Simulation summary

At the PBEsol level, rhombohedral Sr2AuAs (#160) shows an isotropic shear modulus μ (Hill approximation) of 15.15 GPa, an E_Hill of 39.33 GPa, an E − E(Fm-3m) of 133.3 meV atom⁻¹, an isotropic Poisson ratio (VRH) of 0.298 and a polycrystalline longitudinal elastic wave velocity v_l of 3.002 km s⁻¹. According to PET-OMat-S (machine-learned potential), wurtzite InSb (uniaxial strain ∥ [0001]: -0.75%) has an average volume per atom of 36.4 Å³/atom. As measured, unstrained InSb (F-43m) has a volume of 33.98 Å³/atom (diffraction). At the r2SCAN+D3(BJ)-ATM level, hexagonal V4InGaC2 (#187) shows an average volume per atom of 12.4 Å³/atom. According to r2SCAN, orthorhombic SnSi3 (#59) (ε = -4.5% along [010], all other strain components zero) has a mean NN distance of 2.360 angstrom, a minimum distance from Sn to its nearest neighbors of 2.537 angstrom and a maximum distance from Sn to its first-shell neighbors of 2.553 angstrom. According to LDA, monoclinic Ga2Al4N3As3 (#8) (uniaxial strain ∥ [100]: -0.8%) has a density of states within about 0.4 eV of the Fermi energy of 0.074 states/eV per atom, an E_strain of 0.339 meV atom⁻¹ and a stress along the uniaxial loading direction (positive for tension) of -0.935 GPa. According to PET-MAD-S 1.6 (machine-learned potential), FrPtH2 (Cmcm) has an E_f of -0.39 eV/atom. According to AK13, tetragonal Sr5SSe4 (#139) (remark: doubtful) has a m_e* of 0.52 m_e. At the MS-PBEl level, monoclinic HgBr3 (#5) (remark: doubtful: it relaxed to a cell whose proportions differ from the given one's by over 8%) shows a theoretical E_g of 2.30 eV. According to HSE06, tetragonal NaAcPb2Se4 (#139) has a theoretical E_g of 1.33 eV. According to rMS-RPBEl, cubic TiIrAgCu (#216) has an E_f of -0.17 eV/atom. At the PBEsol level, orthorhombic Mn2Co3Tl (#65) shows a density of states within about 0.2 eV of the Fermi energy of 0.809 states/eV per atom, a near-E_F spin polarization of 30.16 %, an isotropic shear modulus μ (Hill approximation) of 78.45 GPa, an E_Hill of 206.0 GPa, a maximum spin magnetic moment on a single atom of 2.828 μB and an isotropic Poisson ratio (VRH) of 0.313. According to HSE06, hcp Ba (#194) (initial space group Cmcm) has a density of states within about 0.2 eV of the Fermi energy of 1.135 states/eV per atom. According to optPBE-vdW, orthorhombic BaAgAuSe2 (#67) has an average volume per atom of 26.3 Å³/atom. According to PET-OMat-S (machine-learned potential), tetragonal NbAu4 (#87) has an E_f of -0.05 eV/atom. According to PET-OMAD-S (machine-learned potential), tetragonal KInS2 (#119) has a minimum optical phonon frequency ω_min at the Γ point (imaginary modes negative) of 74.69 cm-1, a mean κ_lat (T = 300 K) of 2.296 W/(m·K), a κ_L (⊥ c, 300 K) of 3.008 W/(m·K), a c-axis component of the lattice thermal conductivity tensor at 300 K of 0.870 W/(m·K) and an average lattice thermal conductivity of the isotopically pure crystal at 300 K of 2.309 W/(m·K). According to r2SCAN, monoclinic RbKZnSn (#11) (under biaxial strain of +3.6% in the (001) plane) (remark: without LO-TO splitting) has a highest Γ-point phonon frequency of 235 cm-1. According to LDA, tetragonal SrCd4 (#139) has a density of states within about 0.2 eV of the Fermi energy of 0.528 states/eV per atom. At the rev-vdW-DF2 level, Cs2Na2HfTe4 (C222) (remark: doubtful) shows a m_e* of 1.22 m_e. At the r2SCAN level, tetragonal La3FeSb (#99) shows a mass density of 6.852 g/cm^3, a unit-cell edge length a of 5.290 angstrom, a c lattice constant of 5.147 angstrom and a Sb-site bond length averaged over the 12 nearest neighbours of 3.708 angstrom. According to r2SCAN, orthorhombic HfTaW2Si2 (#42) has a density of states within about 0.2 eV of the Fermi energy of 0.673 states/eV per atom, an isotropically averaged Drude plasma energy of 4.193 eV and a direction-averaged resistivity scaling figure of merit (ρ_0λ) of 11.93 10⁻¹⁶ Ω m². According to HSE06, trigonal InGa5Bi6 (#156) has a theoretical E_g of 0.00 eV. At the HISS level, In2GaTeSe2 (P3m1) shows a theoretical E_g of 1.06 eV. According to HSE06, rhombohedral YGaO3 (#167) has a theoretical E_g of 5.93 eV. According to PBEsol+DMFT, rhombohedral Nb2Mn3Ge (#166) has a max. long-lived d moment (PM state) of 1.386 μB, a largest instantaneous d-shell magnetic moment of 2.411 μB and a quasiparticle mass enhancement factor m*/m_b of 2.877.